{"compound": "KCuH₂", "space_group": "C2/m", "system": "+3% strain applied along the [001] axis", "method": "RS-DDH", "theoretical smallest direct gap [eV]": 3.236}
{"compound": "ordered Rb₀.₅K₀.₅CaSb", "space_group": "P4mm", "method": "WC", "theoretical smallest direct gap [eV]": 1.595}
{"compound": "BeZnCd4Se6", "space_group": "Cm", "system": "on the lattice of BeZnCd4S6", "method": "HSE12s+SOC", "theoretical smallest direct gap [eV]": 2.451}
{"compound": "SnPtSe₄", "space_group": "Imma", "method": "HSE12", "theoretical smallest direct gap [eV]": 1.327}
{"compound": "Li3AsSe3S", "space_group": "Cm", "system": "on the lattice of Li3SbSe3S", "method": "evGW@r2SCAN", "theoretical smallest direct gap [eV]": 3.709}
{"compound": "hexagonal Al₄SiC₄", "system": "biaxially strained by +1.5% in the (0001) plane", "method": "GLLB-SC", "theoretical smallest direct gap [eV]": 3.007, "experimental value": "unstrained Al4SiC4 (hexagonal wurtzite-type Al4SiC4, P63mc): smallest direct gap 3.2 eV (phase modulated spectroscopic ellipsometry)"}
{"compound": "Pb5SeTe4", "space_group": "R3m", "method": "DFT-LDA", "remark": "doubtful: the gap is so narrow that the bands may be crossed or inverted", "theoretical smallest direct gap [eV]": 0.756}
{"compound": "CaMg7O8", "space_group": "P3m1", "method": "GW (G0W0@HSE06)", "theoretical smallest direct gap [eV]": 6.157}
{"compound": "Sr2TeI2", "space_group": "R-3m", "method": "GLLB-SC", "theoretical smallest direct gap [eV]": 5.462}
{"compound": "ZrAuGa", "space_group": "F-43m", "method": "MS2", "theoretical smallest direct gap [eV]": 0.694}
{"compound": "PbMgZn₂Se₂Te₂", "space_group": "Cm", "system": "in the unit cell of PbZn₂CdSe₂Te₂", "method": "B1WC", "theoretical smallest direct gap [eV]": 2.261}
{"compound": "BiInO₃", "space_group": "R3c", "method": "DD-RSH-CAM", "theoretical smallest direct gap [eV]": 5.027}
{"compound": "BaTi₂O₅", "space_group": "C2", "method": "r2SCAN+rVV10", "theoretical smallest direct gap [eV]": 3.056}
{"compound": "Mg₄GeSe₃S₂", "space_group": "Cm", "method": "HSE12s", "theoretical smallest direct gap [eV]": 1.702}
{"compound": "AgC₂N₃", "space_group": "Pnma", "system": "-1% strain applied along the [001] axis", "method": "DFT (PBEsol)", "theoretical smallest direct gap [eV]": 3.532}
{"compound": "ordered AlP₀.₆Sb₀.₄", "space_group": "R3m", "system": "-4.5% biaxial (101̄0) strain at constant perpendicular cell length", "method": "HISS+SOC", "theoretical smallest direct gap [eV]": 1.237, "energy relative to the unstrained cell [meV/atom]": 62.43, "mean in-plane stress, positive in tension [GPa]": -10.41}